Simulation summary

Ta$_{4}$GeC$_{3}$ (space group P$\bar{4}$3m, No. 215) by GGA-PBEsol (remark: doubtful: it includes the strain energy of another functional's geometry) -> E$_{form}$ 0.1 eV per atom
ordered Hf$_{0.75}$Zr$_{0.25}$O$_{2}$ (space group P$\bar{4}$2m, No. 111), uniaxial [001] strain of -3%, laterally clamped by GGA-PBEsol (remark: doubtful: two programs disagree under PBEsol) -> m$_{h}$* (harmonic average over directions) 3.052 m0, E$_{strained}$ − E$_{unstrained}$ 10.99 meV per atom, σ$_{uniaxial}$ (tensile > 0) -11.37 GPa
ordered Zr$_{0.5}$Ti$_{0.5}$O$_{2}$ (space group C2/m, No. 12), ε$_{biax}$ = +1.5% in the (010) plane by PET-OMat-S (machine-learned potential) (remark: without LO-TO splitting) -> highest optical phonon frequency at Γ 807 cm^-1 [experiment: unstrained Zr0.5Ti0.5O2 (zirconium titanate, Zr/Ti disordered, Pbcn): highest zone-centre phonon = 790 cm⁻¹ (powder, Raman spectroscopy)]
YP (space group F$\bar{4}$3m, No. 216) by PET-MAD-S 1.6 (machine-learned potential) -> polycrystalline shear modulus in the Voigt-Reuss-Hill approximation 5.18 GPa, Hill Young's modulus E$_{H}$ 15.10 GPa, ΔE relative to the B1 phase 554.6 meV per atom, Poisson's ratio from the Hill-averaged bulk and shear moduli 0.456, isotropic aggregate V$_{P}$ 4.487 km/s, v$_{t}$ (polycrystal) 1.272 km/s
TaNbAsP (space group Imm2, No. 44), ε$_{biax}$ = -1.5% in the (010) plane by GGA-PBEsol -> first-shell P bond distance (max.) 2.539 Å, ε$_{zz}$ (z normal to the (010) plane) 1.481 %
Sn$_{5}$CdO$_{6}$ (space group Pm, No. 6), using the Sn$_{5}$ZnO$_{6}$ cell parameters by rSCAN -> D(E) averaged from about 0.4 eV below to about 0.4 eV above E$_{F}$ 0.082 states/eV per atom
MoCo$_{2}$ (space group Fd$\bar{3}$m, No. 227), +2.4% (001) biaxial strain, out-of-plane dimension fixed by PET-OMat-S (machine-learned potential) -> E$_{strained}$ − E$_{unstrained}$ 19.41 meV per atom, mean in-plane normal stress in the tension-positive convention 10.40 GPa
Mo$_{2}$SSe$_{2}$Te (space group P3m1, No. 156), +1.5% (0001) biaxial strain, out-of-plane dimension fixed by GW (G0W0@PBE) (remark: doubtful) -> computed band-gap energy 1.0 eV
FeNi (space group Pm$\bar{3}$m, No. 221) by SevenNet-0 (machine-learned potential) -> atomic volume 12 Å^3/atom [experiment: FeNi (P4/mmm): volume = 11.49 Å³/atom (diffraction)]
Mg3CdZn2O6 (space group P3m1) by r²SCAN -> E$_{form}$ -2.2 eV per atom
Ruddlesden–Popper Sr$_{3}$Ru$_{2}$O$_{7}$ (space group I4/mmm, No. 139), uniaxially strained by -2% along [100] by GGA-PBE -> D(E) averaged from about 0.4 eV below to about 0.4 eV above E$_{F}$ 0.427 states/eV per atom, electron spin polarization in an energy window around E$_{F}$ -22.65 %, largest atomic spin magnetic moment 0.981 μ_B, σ$_{uniaxial}$ (tensile > 0) -5.016 GPa
Sr$_{2}$ZrNbO$_{6}$ (space group P4/mmm, No. 123) by GGA-PBEsol -> cell length a 4.074 Å, unit-cell parameter c 8.164 Å, density 5.581 g/cc, mean nearest-neighbour distance 2.193 Å, minimum distance from Zr to its nearest neighbors 2.037 Å, first-shell Zr bond distance (max.) 2.084 Å